With DFT-PBE, we obtain for monoclinic LuMnPb4 in P2/m a volume of 27.5 Å³/atom.

Calculations on zinc silicate-II (+1.2% uniaxial strain parallel to [001]) with DFT-PBEsol yield a volume of 11.4 Å³/atom. As measured, unstrained Zn2SiO4 (R-3) has a volume of 12.42 Å³/atom (diffraction).

With DFT-PBE, we obtain for SrSnO3 in Imma (-1.5% biaxial strain in the (001) plane) a volume of 13.4 Å³/atom. As measured, unstrained SrSnO3 (Pnma) has a volume of 13.07 Å³/atom (diffraction).

With DFT-PBEsol, we obtain for rhombohedral Li2TaSbO6 in R3 (under biaxial strain of +2.4% in the (11-20) plane) a volume of 10.8 Å³/atom.

Calculations on monoclinic AgAl in Pm (under biaxial strain of +3% in the (001) plane) with DFT-PBEsol yield a volume of 16.7 Å³/atom. In experiments on unstrained AgAl (R-3m), the volume is 17.18 Å³/atom (diffraction).

Calculations on tetragonal NdZnSbO in P4/nmm with DFT (LDA) yield a volume of 19.1 Å³/atom.

With SevenNet-0 (machine-learned potential), we obtain for tetragonal ordered Fe2As0.5P0.5 in P4mm a volume of 12.0 Å³/atom.

Calculations on trigonal BAlSb2 in P3m1 with DFT-PBE yield a volume of 24.3 Å³/atom.

Calculations on tetragonal MnFePd3Ni3 in P-4m2 (+1% uniaxial strain parallel to [110]) with DFT-PBE yield a volume of 13.2 Å³/atom.

Calculations on orthorhombic ordered In0.75Ga0.25P in Pmmm with PET-MAD-S 1.6 (machine-learned potential) yield a volume of 20.3 Å³/atom.

With DFT-PBEsol, we obtain for trigonal Mn3Co6Ga2Sn in P-3m1 a volume of 11.7 Å³/atom.

Calculations on Gd2O3 in P6/mmm with MACE-MPA-0 (machine-learned potential) yield a volume of 19.9 Å³/atom. Experiment gives Gd2O3 (Ia-3) a volume of 15.70 Å³/atom (diffraction).

Calculations on trigonal Mo3RuCN3 in P3m1 with SevenNet-l3i5 (machine-learned potential) yield a volume of 10.5 Å³/atom.

Calculations on trigonal MgBe2N2 in P-3m1 with PBEsol+D3 yield a volume of 7.5 Å³/atom. When MgBe2N2 (P-3m1) is measured, the volume is 7.70 Å³/atom (diffraction).

Calculations on monoclinic Ge2NPO in Cc (under biaxial strain of +3.6% in the (001) plane) with PET-OMat-S (machine-learned potential) yield a volume of 18.2 Å³/atom.

With GFN1-xTB (tight binding), we obtain for monoclinic W3TaS2Se6 in Pm a volume of 18.0 Å³/atom.

Calculations on orthorhombic WMo2 in Fmmm with PET-OMat-S (machine-learned potential) yield a volume of 15.9 Å³/atom.

Calculations on monoclinic In2GeSiO7 in Cm (under biaxial strain of -0.75% in the (100) plane) with MACE-MPA-0 (machine-learned potential) yield a volume of 12.8 Å³/atom.

Calculations on tetragonal ordered Ta0.5Nb0.5Se4 in P422 with DFT-PBE yield a volume of 23.5 Å³/atom.

With DFT-PBEsol, we obtain for hexagonal BaScIr6Si4 in P6/mmm (at a pressure of 3 GPa) a volume of 16.2 Å³/atom.

With CHGNet 0.3.0+D3(BJ) (machine-learned potential), we obtain for Ga4P3As in Amm2 a volume of 20.7 Å³/atom.

With PBE+U, we obtain for tetragonal KFeV2O6 in P4mm a volume of 14.8 Å³/atom.

With DFT-PBE, we obtain for orthorhombic AuCuSn2 in Pnnm (+1% uniaxial strain parallel to [001]) a volume of 21.7 Å³/atom.

Calculations on trigonal CuAuO2 in P-3m1 with MACE-MPA-0 (machine-learned potential) yield a volume of 12.0 Å³/atom.